Calculated properties

Al2PAs (R3m, #160), -0.5% isotropic strain within the (0001) plane / DFT (PBE) / theoretical minimum direct band gap 2.229 eV
Sn4SSe3 (Pm, #6), uniaxial strain ε = -1% along [001] / DFT (PBE) / theoretical minimum direct band gap 0.755 eV; vs experiment: unstrained Sn4SSe3 (alloy, Pnma): band gap = 0.99 eV (77 K)
K2NaCl3 (P-3m1, #164), biaxially strained by +2.4% in the (0001) plane, cell otherwise fixed / DFT (PBEsol) / theoretical minimum direct band gap 4.643 eV
Zn2SeTe (P3m1, #156) / PBEsol0 / theoretical minimum direct band gap 1.596 eV; vs experiment: ZnSe0.5Te0.5 (alloy, F-43m): band gap = 2.3 eV
BaCaTi2O6 (Pmm2, #25) / GW (G₀W₀@PBE) / theoretical minimum direct band gap 3.894 eV
potassium tritelluride (K2Te3) (Pnma, #62), +1.5% isotropic strain within the (001) plane / HSE06 hybrid DFT (remark: doubtful: the k-points may have missed a band edge, or a crossing of bands) / theoretical minimum direct band gap 1.601 eV
Pb6S5Se (C2/m, #12), under 8 GPa / mBJ (remark: doubtful: the k-points may have missed a band edge, or a crossing of bands) / theoretical minimum direct band gap 0.678 eV
GeSi5N8 (Pm, #6), uniaxial strain ε = +1% along [100] / HSE06@PBE / theoretical minimum direct band gap 5.594 eV
Hf2ZrTi2S10, ultrathin sheet, +1% in-plane uniaxial strain perpendicular to the shortest lattice vector / HSE06 hybrid DFT / theoretical minimum direct band gap 1.864 eV
InGa3Te4 (P3m1, #156) / PBE0@PBE / theoretical minimum direct band gap 1.467 eV
HfO2 (Pca21) / HSE06@PBE / theoretical minimum direct band gap 6.646 eV; vs experiment: HfO2 (monoclinic, P21/c): smallest direct gap = 5.61 eV (powder, 300 K, diffuse reflectance)
SiGe (P3m1, #156), uniaxial strain ε = +0.75% along [0001] / GFN1-xTB (tight binding) (remark: doubtful: the gap is so narrow that the bands may be crossed or inverted) / theoretical minimum direct band gap 0.767 eV
PZT 50/50 (Pb2ZrTiO6) (Amm2, #38) / GW (G₀W₀@PBE) / theoretical minimum direct band gap 2.952 eV
GaIn5N6 (P3m1, #156) / HSE06 hybrid DFT / theoretical minimum direct band gap 0.887 eV
Zn3SeTe2 (I-4m2, #119) / DFT (PBEsol) / theoretical minimum direct band gap 1.026 eV
In2GaAlO6 (Cm), +0.75% uniaxial strain along [010] / rSCAN / theoretical minimum direct band gap 2.618 eV
orthorhombic silicon disulfide (Ibam, #72) / HSE06@PBE / theoretical minimum direct band gap 4.125 eV
PbCd2SeTe2 (Cm) / HSE06@PBE / theoretical minimum direct band gap 1.436 eV
CsKTeCl6 (F-43m, #216), uniaxial strain ε = -1% along [110] / DFT (PBEsol) / theoretical minimum direct band gap 2.783 eV
K2TaNbO6 (Fm-3m, #225) / DFT (PBE) / theoretical minimum direct band gap 1.867 eV
cubic perovskite YAlO3 (Pm-3m) / PBEsol+U / theoretical minimum direct band gap 3.363 eV
Ge3Sc2Se3Te3 (C2/m, #12), under 1.5 GPa / r2SCAN meta-GGA / theoretical minimum direct band gap 0.652 eV
Ga4TeSe2S (Cm, #8), -2.4% isotropic strain within the (001) plane / DFT-LDA (remark: doubtful: the gap is so narrow that the bands may be crossed or inverted) / theoretical minimum direct band gap 0.707 eV
Mg2CdZnO4 (P3m1, #156), shear strain of +4.5% between the [1-100] and [0001] directions / GW (G₀W₀@PBE) / theoretical minimum direct band gap 2.056 eV
HfSn3O8 (P2/m, #10), +1.2% isotropic strain within the (001) plane / PBE0@PBE / theoretical minimum direct band gap 3.985 eV
Sn2GeSeTe2 (P3m1), +4.5% shear strain between [1-100] and [0001] / PBE0@PBE / theoretical minimum direct band gap 0.991 eV
Li4BaSe2I2 (P4/mmm, #123) / PBE+D3 / theoretical minimum direct band gap 1.396 eV
Sr2ScNbO6 (P4/mmm) / DFT-LDA / theoretical minimum direct band gap 0.888 eV
ScGaO3 (R32, #155) / GW (G₀W₀@PBE) / theoretical minimum direct band gap 5.768 eV
GaAl5P3As3 (P3m1, #156), -1% isotropic strain within the (0001) plane / PBE0@PBE / theoretical minimum direct band gap 3.159 eV
Ga2CS (R3m, #160), uniaxial strain ε = +1% along [0001] / PBE+D3(BJ)+SOC / theoretical minimum direct band gap 1.152 eV
In2B3N3P2 (Cm, #8), under 5 GPa / DFT (PBE) / theoretical minimum direct band gap 0.776 eV